PBE gives the monoclinic silica(1 0 0) surface in P2<sub>1</sub> (4.4 Å thick film) an average nearest-neighbour interatomic distance of 1.648 Å, a slab thickness between the outermost nuclei of 2.292 Å and a shortest interatomic distance of 1.628 Å.
r2SCAN gives the rhombohedral AlBSb<sub>2</sub>(11-20) surface in R3m (8.0 Å thick film) an average nearest-neighbour interatomic distance of 2.370 Å, a slab thickness between the outermost nuclei of 7.187 Å and a shortest interatomic distance of 2.266 Å.
PBEsol gives a (10-10)-oriented slab of Mg<sub>2</sub>PtSi (~7 Å thick, indexed on the ordered crystal's axes) an a-axis length of 4.272 Å, a unit cell dimension b of 8.474 Å, an average nearest-neighbour interatomic distance of 2.537 Å and an out-of-plane distance between the outermost atoms of 5.978 Å.
HSE06@PBE predicts that diamond cubic Si in Fd-3m has a calculated energy gap of 1.18 eV. In experiments on Si (Fd-3m), the band gap is 1.1 eV (crystalline).
PBEsol predicts that ThCr2Si2-type BaCu<sub>2</sub>S<sub>2</sub> has a formation energy per atom of -1.00 eV per atom.
HSE06@PBE gives the rhombohedral AlGaO<sub>3</sub>(0001) surface in R-3 (13.3 Å thick film) an ionisation energy of 7.93 eV.
PBEsol predicts that a neutral B vacancy in hexagonal B<sub>4</sub>HfTi in P6/mmm (24-atom host supercell) has a near-Fermi-level density of states (DOS, window half-width ≈ 0.4 eV) of 0.250 states/eV per atom.
PBEsol gives orthorhombic Si<sub>4</sub>TaTi in Amm2 an a-axis length of 3.573 Å, a unit cell dimension b of 3.528 Å and a length of lattice vector c of 13.58 Å.
PET-OMAD-S (machine-learned potential) gives a neutral As vacancy in hexagonal silver arsenide in P6<sub>3</sub>/mmc (supercell size: 24 atoms, chemical potential limit: Ag-rich) a formation enthalpy of 0.97 eV.
PBE+D4 gives the monoclinic sodium aurate(1 0 0) surface in C2/m (11.9 Å thick film) an ionisation energy of 5.56 eV.
PBE gives the rhombohedral Cu<sub>3</sub>Ni(11-20) surface in R-3m (5.0 Å thick film) a near-Fermi-level density of states (DOS, window half-width ≈ 0.2 eV) of 0.721 states/eV per atom, an electron spin polarization in an energy window around E<sub>F</sub> of -39.35 % and a largest local magnetic moment (spin contribution) of 0.491 Bohr magnetons.
PBE predicts that PbGeSi8 in Cm (remark: doubtful) has a near-Fermi-level density of states (DOS, window half-width ≈ 0.4 eV) of 0.113 states/eV per atom.
rev-vdW-DF2 gives the rhombohedral CHfNNb(11-20) surface in R3m (7.9 Å thick film) (remark: doubtful) a near-Fermi-level density of states (DOS, window half-width ≈ 0.2 eV) of 0.427 states/eV per atom.
WC gives the alpha-titanium(0001) surface (4.6 Å thick film) a near-Fermi-level density of states (DOS, window half-width ≈ 0.2 eV) of 1.974 states/eV per atom.
PBE gives a (10-11) slab of heazlewoodite (nickel subsulfide) (8.1 Å thick film) a near-Fermi-level density of states (DOS, window half-width ≈ 0.2 eV) of 0.604 states/eV per atom.
LDA gives the (010) surface of LaYO3 in P21/m (7.5 Å film) an electron affinity χ of 1.61 eV.
PBEsol gives a Hf-for-Mo substitution (site 4 of 4) in orthorhombic Mo<sub>4</sub>Ta<sub>3</sub>Ti in Cmm2 (12.5% Hf doping) a near-Fermi-level density of states (DOS, window half-width ≈ 0.4 eV) of 0.952 states/eV per atom.
PBEsol gives HfMn2 in P63/mmc a formation energy per atom of -0.30 eV per atom. Experimentally, HfMn2 (P63/mmc) has a formation enthalpy of -60.9 kJ/mol (powder, high-temperature direct synthesis calorimetry).
LDA gives an Au-for-Pd substitution (next to 3 Ca and 6 Pb) in hexagonal CaPbPd in P-62m (11.1% Au doping) a near-Fermi-level density of states (DOS, window half-width ≈ 0.4 eV) of 0.471 states/eV per atom.
r2SCAN gives the orthorhombic CN<sub>4</sub>Ti<sub>5</sub>(0 1 0) surface in Immm (4.3 Å thick film) a work function of 2.63 eV.
PBE predicts that orthorhombic Si<sub>4</sub>WZr in F222 has a near-Fermi-level density of states (DOS, window half-width ≈ 0.4 eV) of 0.315 states/eV per atom.
PBEsol gives a neutral Se-on-Bi antisite defect (next to 1 Se and 5 Te) in a sheet of Bi<sub>2</sub>Sb<sub>2</sub>SeTe<sub>5</sub> (vs. pure elements, 20 atoms/cell) a formation enthalpy of 1.28 eV.
PBE predicts that tetragonal CoCu<sub>2</sub> in I4/mmm has a V/N of 11.6 Å3/atom.
PBEsol gives the monoclinic Mg<sub>4</sub>O<sub>5</sub>Zn(1 0 0) surface in C2/m (17.2 Å thick film) an ionisation energy of 4.32 eV.
PBE+D3(BJ) predicts that YCI in C2/m has a near-Fermi-level density of states (DOS, window half-width ≈ 0.2 eV) of 0.285 states/eV per atom.
PBE predicts that a (10-10)-oriented slab of cadmium selenide (~11 Å thick) has an ionisation energy of 5.68 eV.
PBE predicts that the L10 NiZn(1 1 0) surface in P4/mmm (3.8 Å thick film) has an average nearest-neighbour interatomic distance of 2.455 Å, a slab thickness between the outermost nuclei of 2.288 Å and a shortest interatomic distance of 2.417 Å.
r2SCAN gives rhombohedral Al<sub>2</sub>GaInO<sub>6</sub> in R3 (remark: doubtful: it includes the strain energy of another functional's geometry) a formation energy per atom of -2.56 eV per atom.
rev-vdW-DF2 gives orthorhombic CGeSi<sub>4</sub> in Imm2 a near-Fermi-level density of states (DOS, window half-width ≈ 0.2 eV) of 0.060 states/eV per atom.
PBEsol gives the tetragonal cesium lead bromide(1 0 0) surface in I4/mcm (4.1 Å thick film) a calculated minimum vertical band gap of 1.870 eV.
PBEsol predicts that an In-for-Cd substitution (site 3 of 5) in monoclinic Cd<sub>5</sub>S<sub>4</sub>Se in Cm (1 of 15 replaced) has an a-axis length of 13.86 Å, a unit cell dimension b of 4.182 Å, a length of lattice vector c of 10.24 Å, an average distance from the dopant site to its 4 nearest neighbors of 2.572 Å and a volumetric strain based on volume per atom of 1.198 %.
PET-OMat-S (machine-learned potential) predicts that the (101) surface of Mo2Co in I4/mcm (5.5 Å film) has a surface formation energy of 2.88 J/m2.